Cr8BC3 (space group C2); MVS; density of states within about 0.4 eV of the Fermi energy: 0.767 states/eV per atom
Bi4Rh4Sr3 (space group I-42m); DFT-r2SCAN; density of states within about 0.4 eV of the Fermi energy: 0.598 states/eV per atom; spin polarization around the Fermi energy: 20.71 %; maximum atom-resolved spin moment: 0.397 μ_B
PdSiS3 (space group C2/m), substitutional Sb impurity at the Pd site, substitution level 1/6; r2SCAN+rVV10 (remark: doubtful); calculated widest band gap in the vicinity of the Fermi level: 0.494 eV
Al2GaIn3N6 (space group C2), (100)-oriented surface, 14.9 Å thick film; r2SCAN+D3(BJ); valence band maximum below the vacuum level: 5.39 eV
In3B2PAs4 (space group Imm2), (100) surface, 5.7 Å film; mBEEF (remark: doubtful: it includes the strain energy of another functional's geometry); surface energy σ: 0.49 J/m²
ordered Zr0.5Ti0.5O2 (space group P-42_1m), (100)-oriented surface, 9.4 Å thick film; rSCAN; valence band maximum below the vacuum level: 7.85 eV
palladium phosphide sulfide (space group Pbcn); HSE06+D3; unit cell dimension a: 13.64 angstrom; b: 5.646 angstrom; c-axis lattice parameter: 5.667 angstrom; ρ_calc: 5.156 g cm⁻³; average nearest-neighbor distance: 2.160 angstrom; average interlayer spacing: 6.822 angstrom; vs measured: a = 13.304, b = 5.678, c = 5.693 Å (on the paper's own axes), density = 5.23 g/cm³ (PdPS type, 298 K, X-ray density)
Ag3RhCa4 (space group R-3m); TM; density of states within about 0.2 eV of the Fermi energy: 0.472 states/eV per atom
MnK2I3Cl3 (space group Fmm2); N12; magnetization M: 0.33 Bohr magnetons per atom
CuAgYCa (space group F-43m), neutral Ca antisite on the Y site, 32 atoms per supercell; r2SCAN+SOC; density of states within about 0.4 eV of the Fermi energy: 0.665 states/eV per atom
PdTa5 (space group P4/mmm), (101)-oriented surface, 12.4 Å thick film; r2SCAN+rVV10; density of states within about 0.2 eV of the Fermi energy: 0.846 states/eV per atom
ordered Ba0.5Ca0.5S (space group P6_3/mmc), (11-20)-oriented surface, 4.2 Å thick film; DFT-PBEsol; CBM depth below vacuum: 1.60 eV
Mn3AuN (space group Pm-3m), neutral B interstitial, 35-atom cell; PBEsol+DMFT (remark: not the ground state); largest local d moment surviving at long times in the paramagnet: 3.569 μ_B; largest unscreened (instantaneous) d-shell local moment: 3.729 μ_B
FeMnZrHf (space group F-43m), neutral Zr antisite on the Fe site, pure-element reservoirs, 32-atom supercell; MACE-MPA-0 (machine-learned potential); defect formation enthalpy ΔH_f: 1.97 eV
SnTeS4 (space group Pmn2_1); HISS; calculated minimum direct band gap: 1.700 eV; harmonic average of the effective mass of holes over crystal directions: 0.653 m₀
TlFr4F5 (space group I4), substitutional O impurity at the F site (5-fold site), substitution level 1/15; HISS; calculated HOMO-LUMO gap: 3.174 eV; net spin magnetic moment per cell: 1 μ_B; maximum atom-resolved spin moment: 0.636 μ_B
Ni2ScSi (space group P6_3/mmc), neutral Si self-interstitial, pure-element reservoirs, 32-atom supercell; DFT-HSE06 (remark: doubtful: it includes the strain energy of another functional's geometry); defect formation enthalpy ΔH_f: -0.06 eV
La2Pd2Cu (space group Immm); DFT-r2SCAN; volume per atom: 22.3 Å³/atom
NiTi4Ge3 (space group I4/mcm); DFT-PBEsol; volume per atom: 14.7 Å³/atom
ordered Sn0.5Ge3.5C (space group I-4m2), neutral Ge antisite on the C site, 50 atoms per supercell; DFT-PBEsol; density of states within about 0.4 eV of the Fermi energy: 0.249 states/eV per atom
4H-lead iodide, 2D form, 3L; HSE06@PBE; CBM depth below vacuum: 3.67 eV
CaTi2Ir2 (space group I4/mmm), neutral Ca-on-Ti antisite, 25-atom cell, from the pure elements; DFT-PBEsol; defect formation enthalpy ΔH_f: 1.92 eV
VPd3 (space group P63/mmc), (0001) surface, 6.6 Å film; DFT-PBEsol; surface energy σ: 1.86 J/m²
Ta2BP (space group P6_3/mmc), (11-20)-oriented surface, 8.3 Å thick film; r2SCAN+SOC; work function: 4.28 eV